First-principles data

K2RbBr3 [P-3m1, #164]
functional: mBEEF
heat of formation: -2.07 eV per atom

ordered Ba0.5Sr0.5SnN2 [I-4, #82]
functional: rev-vdW-DF2
heat of formation: -0.38 eV per atom

ordered HgSe0.5Te0.5 [Pmmn, #59]
functional: DFT-PBEsol
heat of formation: -0.09 eV per atom

Cr2VTi3N6 [C2/m, #12]
functional: DFT-PBEsol
remark: doubtful
heat of formation: -1.32 eV per atom

PbAlP [P3m1, #156]
functional: DFT-r2SCAN
heat of formation: -0.27 eV per atom

Mo2TiSiC4 [P3m1, #156]
functional: vdW-DF-C09
remark: doubtful: it includes the strain energy of another functional's geometry
heat of formation: 0.16 eV per atom

SnCuRhTi [F-43m, #216]
functional: optB88-vdW
heat of formation: -0.40 eV per atom

In3AlNP2As [Pm, #6]
functional: MACE-MPA-0 (machine-learned potential)
heat of formation: -0.17 eV per atom

ordered Hg0.2Mg0.8Se0.8Te0.2 [Imm2, #44]
functional: DFT-HSE06
heat of formation: -1.11 eV per atom

AgNb [P4/nmm, #129]
functional: DFT-HSE06
heat of formation: 0.13 eV per atom

NiNbV2 [P4/mmm, #123]
functional: MACE-MPA-0 (machine-learned potential)
heat of formation: 0.00 eV per atom

Ru7Co [Fm-3m]
functional: MACE-MPA-0 (machine-learned potential)
heat of formation: 0.16 eV per atom

Bi2BaTe4 [R-3m, #166]
functional: r2SCAN+rVV10
heat of formation: -0.73 eV per atom

Cd3ZnSe2Te2 [R3m]
functional: DFT (LDA)
heat of formation: -0.45 eV per atom

ordered GaP0.25As0.5Sb0.25 [P-4m2, #115]
functional: r2SCAN-L
heat of formation: -0.35 eV per atom

Ba2CN2I2 [C2/m]
functional: PET-OMAD-S (machine-learned potential)
heat of formation: -1.34 eV per atom

B3Sb2P [Cmc21]
functional: r2SCAN-L
heat of formation: 0.10 eV per atom

Li2RbF3 [I4/mmm, #139]
functional: PET-MAD-S 1.6 (machine-learned potential)
heat of formation: -3.08 eV per atom

AlAu2 [P-62m, #189]
functional: optB88-vdW
heat of formation: -0.27 eV per atom
experiment: AlAu2 (γ): formation enthalpy -104.7 kJ/mol

germania [C2/m, #12]
functional: DFT-r2SCAN
heat of formation: -1.77 eV per atom
experiment: GeO2 (P3121): formation enthalpy -550 kJ/mol (298 K, thermochemical tables)

Ga2Mg2O5 [R3m, #160]
functional: DFT (LDA)
heat of formation: -2.55 eV per atom

Zn3LaAg2 [P6/mmm, #191]
functional: PET-OMat-S (machine-learned potential)
heat of formation: -0.30 eV per atom

Zn2AuAg3Mg2Ca2 [C2, #5]
functional: BEEF-vdW
heat of formation: -0.30 eV per atom

molybdenum diphosphide [C2/m, #12]
functional: BEEF-vdW
heat of formation: -0.46 eV per atom